Simulation summary

With PBEsol, with independent particles, we obtain for Al1 Hf1 Ti1 in P6_3/mmc (gap: HSE06, wavelength: 365, period: 100, width: 30, height: 150) a film refractive index at 365 nm of 2.65 and a k_film(365 nm) of 2.99.
With DFT-r2SCAN, we obtain for Gd3Ni6Si2 in Im-3m a mass density of 8.69 g cm⁻³, a decomposition energy ΔE_d (compound minus competing phases) of -3 meV per atom, a cohesive energy of 5.07 eV/atom and a density of states at the Fermi level of 0.32 per eV per atom.
Calculations on Ag1 Cd2 In1 S4 in Cm with r2SCAN+rVV10 yield a bulk modulus B_0 of 59 GPa.
Calculations on sodium metasilicate in Cmc2_1 with at 0 K, r2SCAN yield a maximum clamped Pockels coefficient r^S of 0.40 pm/V, a max. n³r^S/ε (ε parallel to the field) of 0.23 pm/V and a clamped n³r along the optimal direction of 1.44 pm/V.
Calculations on tricalcium disilicate in Ima2 with DFT-r2SCAN yield a net spin moment of 0.0 Bohr magnetons per atom.
With perturbation theory (r2SCAN), we obtain for Ag2 S3 Te1 in Cc an electronic dielectric constant supplied to AMSET of 9.0.
Calculations on Ga2SnTe in I-42d with DFT-HSE06 yield a phonon thermal conductivity in the direction of highest conductivity at 300 K from HSE06 Boltzmann transport calculations of 8.69 W/(m·K) and a κ_L enhancement of the isotopically pure crystal over natural abundance at 300 K in HSE06 of 1.67 %.
Calculations on Sm3Mg2In in P4/mmm with DFT-r2SCAN yield a bulk modulus B_0 of 45 GPa.
With r2SCAN+rVV10, we obtain for a (111)-oriented Rb2 Sb3 Te6 surface in C2/m a surface energy of 0.2 J m⁻².
With r2SCAN+rVV10, we obtain for cadmium telluride a largest principal value of the r2SCAN BTE lattice thermal conductivity tensor at 300 K of 5.51 W/(m·K).
Calculations on a (11-23)-oriented Co8 Ta1 Zr3 surface in R3m with DFT-r2SCAN yield a surface energy of 2.5 J m⁻².
Calculations on MgNi4O8 in R-3m with Meep, on r2SCAN+U with the gap of HSE06 yield a wire-grid polarization extinction ratio (PER) at 193 nm of 11.2 dB and a WGP transmittance T at λ = 193 nm of 23 %.
With DFT-r2SCAN, we obtain for wurtz-kesterite copper zinc silicon sulfide a clamped-ion permittivity ε_∞ computed with the r2SCAN functional of 6.76.
With optB86b-vdW, we obtain for Ag2 Na1 Te2 in P-3m1 a cell volume per atom of 27 Å³/atom.
With DFT-r2SCAN, we obtain for N4 Sc1 Zr3 in R-3m (spin-orbit: if heavy) an Allen–Dynes logarithmic average frequency of 31.9 meV, a clean-limit London penetration depth (r2SCAN, with any spin-orbit correction) of 38 nm, a r2SCAN superconducting coherence length in the clean limit, including any spin-orbit correction of 73 nm, a r2SCAN pairing gap variation over the Fermi surface, with spin-orbit correction if any of 45 % and a λ⟨ω²⟩ (r2SCAN, with any SOC correction) of 1167 meV².
Calculations on double perovskite Ca2FeWO6 with r2SCAN+U with the gap of HSE06, with independent particles yield a k_film(365 nm) of 0.05 and a film refractive index at 365 nm of 2.46.
With r2SCAN+U, we obtain for Mn2 O5 Pr1 in Pbam a heat of formation of -2.6 eV/atom.
With DFT-r2SCAN, we obtain for the (100) surface of La6Ga11TaO28 in C2 a surface energy of 1.4 J m⁻².
With r2SCAN, from the Fermi surface, we obtain for ZrGe in Pnma an average plasma frequency of 2.35 eV.
With DFT-HSE06, we obtain for Ge1 Sn1 Te2 in Pm a calculated E_g^dir of 0.25 eV.
With r2SCAN+rVV10, we obtain for a (013)-oriented La4 O4 S3 surface in Amm2 a surface energy of 0.9 J m⁻².
With DFT-r2SCAN, we obtain for LiPu4Ir3 in I4/mcm a cell volume per atom of 20 Å³/atom.
With TASK, we obtain for Ge1 In1 S1 in R-3m a calculated smallest vertical gap minus fundamental gap at the TASK level of 0.00 eV.
With DFT-r2SCAN, we obtain for Mo1 O6 P1 Tl1 in Fddd a cell volume per atom of 15 Å³/atom. In experiments on it, the volume is 14.89 Å³/atom (diffraction).
With DFT-r2SCAN, we obtain for Mn8H5 in P-4m2 a rigidity modulus of 75 GPa and a Young's modulus E of 181 GPa.
With r2SCAN+U, we obtain for Cu3 O14 V4 Zn1 in P1 a mean free path at which the normalized cumulative κ_ph reaches 0.5 at 300 K in r²SCAN+U BTE calculations of 3.8 nm and a relative weight of four-phonon processes in the scattering of heat-conducting phonons at 300 K (r2SCAN+U Boltzmann transport) of 32.7 %.
Calculations on Ga1 Nd4 Te3 in P2/c with r2SCAN+rVV10 yield a spectral width of the hyperbolic region of 0.00 eV, a C* of 8, a CIELAB lightness of 65, a CIELAB a* of 1, a CIE 1976 colour parameter b* of 8 and a minimum plasma energy over polarizations of 2.62 eV.
Calculations on Pt3 Se4 in R-3m with DFT-r2SCAN yield a rigidity modulus of 29 GPa and a Young's modulus E of 73 GPa.
Calculations on Hf1 In2 O5 in Pnma with Boltzmann equation in r2SCAN yield a proportion of κ_L due to wave-like phonon tunnelling at 300 K (Boltzmann equation, r2SCAN) of 26.74 %, an anisotropy factor κ_lat(max)/κ_lat(min) at T = 300 K from the BTE with the r2SCAN meta-GGA of 1.29, a lattice thermal conductivity along the least conductive direction at 300 K (BTE, r2SCAN) of 2.17 W/(m·K), a mean ratio of phonon line width to phonon frequency at 300 K (DFT-BTE, r2SCAN) of 5.77 % and an avg. lattice thermal conductivity (LTC) at 300 K with the r2SCAN meta-GGA of 2.58 W/(m·K).
Calculations on B2 O5 Sr1 Zn1 in C2 with DFT-HSE06 yield a calculated band gap of 5.5 eV.
Calculations on Ga10 Mg1 O16 in R3m (temperature: 300) with Boltzmann equation in the hybrid HSE06 yield an average κ_L at 300 K (HSE06, BTE) of 12.49 W/(m·K), a lowest directional lattice thermal conductivity at 300 K from the Boltzmann transport equation with HSE06 of 12.18 W/(m·K), a lattice thermal conductivity anisotropy ratio κ_max/κ_min at 300 K (BTE, HSE06) of 1.08 and an average phonon broadening relative to mode frequency at 300 K from the BTE with the HSE06 hybrid functional of 1.73 %.
Calculations on Ga1 Ir1 Sr2 in R3m with DFT-r2SCAN yield a calculated band gap of 0.0 eV.